Calculated properties

With vdW-DF3-opt1, we obtain for AuPtW in #129 a calculated band-gap energy of 0.00 eV. With PET-OMat-S (machine-learned potential), we obtain for Al<sub>3</sub>CoPt<sub>2</sub> in #123 a K<sub>0</sub> of 180 GPa. Calculations on RuLa<sub>2</sub>NaO<sub>6</sub> in #12 with PBEsol (remark: not the ground state) yield an enthalpy of formation of -2.40 eV/atom. With r2SCAN, we obtain for YAgS2 in P-3m1 an enthalpy of formation of -1.55 eV/atom. As measured, unstrained InAs (F-43m) has a volume of 27.79 Å³/atom (diffraction). With SCAN0, we obtain for wurtzite InAs (-0.8% uniaxial strain along [0001]) a volume per atom of 27.5 Å³ per atom. Calculations on VTa2W3 in P4/mmm (on the lattice of TiTa2W3) with HSE06 yield a calculated band-gap energy of 0.00 eV. Calculations on Zn<sub>2</sub>MgSe<sub>3</sub> in #186 with GW (G₀W₀@r2SCAN) yield a calculated direct gap E<sub>g</sub>,dir of 2.993 eV. With AM05, we obtain for MoV<sub>4</sub> in #166 a density of states within about 0.2 eV of the Fermi energy of 1.363 states/eV per atom. Calculations on Pd<sub>5</sub>Pt<sub>3</sub> in #166 with EAM (force field) yield a Voigt–Reuss–Hill shear modulus of 63.57 GPa, a Hill-averaged Young's modulus of 176.2 GPa, a C11 of 361.4 GPa, a C12 of 217.4 GPa, a C13 of 199.0 GPa and a C33 of 358.7 GPa. Calculations on Cd<sub>4</sub>SSe<sub>2</sub>Te in #82 with PBEsol yield a C33 of 62.41 GPa, a C44 of 21.90 GPa, a highest Γ-point phonon frequency of the simulation cell of 255.2 1/cm, a Poisson's ratio from the Hill-averaged bulk and shear moduli of 0.363, a polycrystalline longitudinal sound velocity of 3.583 km s⁻¹ and a v<sub>t</sub> (polycrystal) of 1.661 km s⁻¹. With r2SCAN, we obtain for PdCu<sub>2</sub>Ti in #123 a density of states within about 0.4 eV of the Fermi energy of 0.937 states/eV per atom, a spin polarization P close to the Fermi level of 35.11 %, a highest Γ-point phonon frequency of the simulation cell of 247.1 1/cm and a max. atomic spin moment m<sub>s</sub> of 0.983 Bohr magnetons. With PBEsol, we obtain for trigonal BaSi<sub>2</sub> in #164 (-0.8% uniaxial strain along [11-20]) an electrical resistivity at 300 K of 26.7 μΩ·cm. Calculations on Ga<sub>2</sub>Na<sub>2</sub>TeSe<sub>3</sub> in #5 with HISS yield an effective mass of electrons of 0.23 m₀. Calculations on AuInSe2 in C2 with HSE06 yield a calculated direct gap E<sub>g</sub>,dir of 1.680 eV. Calculations on Al<sub>2</sub>S<sub>2</sub>Te in #109 with PBEsol yield a Debye characteristic temperature from elastic data of 278.6 K. With OFR2, we obtain for Cu<sub>2</sub>Au<sub>3</sub> in #12 a calculated band-gap energy of 0.00 eV. With r2SCAN, we obtain for TiNbC in I41md a density ρ of 6.210 g/cm3, a mean nearest-neighbour (NN) spacing of 2.134 Å, an a of 6.122 Å, a unit-cell parameter c of 8.721 Å and a ⟨d<sub>NN</sub>⟩ (Nb site, 3-fold coordination) of 2.191 Å. With r2SCAN, we obtain for CuAlSiSe4 in I-4 a lowest optical-branch frequency at the BZ center (negative for an imaginary mode) of 77.36 1/cm. Calculations on Ga7As3Sb4 in R3m with PET-MAD-S 1.6+D3(BJ) (machine-learned potential) (remark: without LO-TO splitting) yield a highest optical phonon frequency at Γ of 272 1/cm. When unstrained InP (F-43m) is measured, the band gap is 1.35 eV (300 K). Calculations on zinc-blende InP in F-43m (+1.6% uniaxial strain along [110]) with HSE06 yield a calculated direct gap E<sub>g</sub>,dir of 1.269 eV. With HSE12, we obtain for Al<sub>3</sub>Pt<sub>2</sub>Rh in #123 a calculated band-gap energy of 0.00 eV. Calculations on ZnRh<sub>3</sub>La<sub>2</sub> in #166 with PET-MAD-S 1.6 (machine-learned potential) yield a K<sub>0</sub> of 109 GPa. Calculations on ScAcTeO<sub>6</sub> in #149 (-1% uniaxial strain along [0001]) with PBEsol (remark: without LO-TO splitting) yield a highest optical phonon frequency at Γ of 681 1/cm. With PBEsol, we obtain for CdAlSiN3 in P21 a K<sub>0</sub> of 193 GPa.